Simulation summary

* ScAuTe₂ (R3̄m): BLYP computed minimum direct energy gap 0.802 eV
* B₂NP (P4̄m2), at 2 gigapascals: optB86b-vdW computed minimum direct energy gap 0.529 eV
* magnesite (magnesium carbonate): HSE06@PBE computed minimum direct energy gap 7.659 eV
* CsPb₂F₅ (I4/mmm), -0.8% [100] uniaxial strain: DD-r2SCANH computed minimum direct energy gap 6.416 eV
* B₄PAs₂Sb (Pmm2): hybrid DFT (HSE06) computed minimum direct energy gap 1.458 eV
* La4O4TeS (Cmmm), -0.8% biaxial strain in the (100) plane: B3PW91 computed minimum direct energy gap 3.797 eV
* Al₄CN₂O (I4̄2m): DD-r2SCANH computed minimum direct energy gap 4.311 eV
* ordered Ca₂AsCl₀.₅Br₀.₅ (P2/m): HSE12s computed minimum direct energy gap 2.116 eV, directional harmonic mean hole mass ⟨1/m_h*⟩⁻¹ 0.605 m0
* InAl3N4 (Pmm2): hybrid DFT (HSE06) computed minimum direct energy gap 3.326 eV
* Tl₂TiBr₆ (C2/m): M05-2X computed minimum direct energy gap 5.464 eV
* BaCaCdSe3 (Cmcm), on the lattice of BaCaCdS3: DFT (r2SCAN) computed minimum direct energy gap 2.503 eV
* ordered Cd₀.₅Zn₀.₅SiAs₂ (I4̄), +2% biaxial (100) strain at constant perpendicular cell length: hybrid DFT (HSE06) computed minimum direct energy gap 1.389 eV, elastic strain energy 8.808 meV per atom, average of the two in-plane principal stresses (tension taken as positive) 2.957 GPa
* cubic boron arsenide, -1% (110) biaxial strain: DFT (LDA) computed minimum direct energy gap 3.199 eV [observed: unstrained BAs (zinc blende, F-43m): smallest direct gap = 4.12 eV (300 K, spectroscopic ellipsometry)]
* ordered MgS₀.₅Te₀.₅ (P3m1), -2% [0001] uniaxial strain: hybrid DFT (HSE06) computed minimum direct energy gap 2.499 eV, elastic strain energy 1.859 meV per atom, tension-positive uniaxial stress -1.039 GPa
* LaS2 (C2/m): hybrid DFT (HSE06) computed minimum direct energy gap 3.428 eV
* NaBiSSe (R3m): DFT-PBEsol computed minimum direct energy gap 1.419 eV
* Na₃Ag₂AuF₆ (C2/m), +0.8% (001) biaxial strain: MS-PBEl computed minimum direct energy gap 2.302 eV
* SnI₃ (C2/m): HSE06+D3 computed minimum direct energy gap 2.660 eV
* Ga₆SbAs₅ (Cm): hybrid DFT (HSE06) computed minimum direct energy gap 0.935 eV
* B₆P₂AsSb₃ (P3m1), -0.8% (101̄0) biaxial strain: hybrid DFT (HSE06) computed minimum direct energy gap 1.101 eV, elastic strain energy 2.119 meV per atom, average of the two in-plane principal stresses (tension taken as positive) -2.806 GPa
* yavapaiite-type SrGeP₂O₈ (C2/m), +1% strain along the [010] axis, no transverse cell relaxation: hybrid DFT (HSE06) computed minimum direct energy gap 6.547 eV
* CaBi2O6 (P-31m), -0.5% biaxial strain in the (0001) plane: hybrid DFT (HSE06) computed minimum direct energy gap 3.193 eV, elastic strain energy 0.596 meV per atom, average of the two in-plane principal stresses (tension taken as positive) -1.304 GPa
* beta-tellurium trioxide, +2% [0001] uniaxial strain: hybrid DFT (HSE06) computed minimum direct energy gap 2.723 eV
* ordered Na₀.₅K₀.₅In₀.₅Ga₀.₅F₃ (F4̄3m): r2SCAN+D3(BJ)-ATM computed minimum direct energy gap 4.489 eV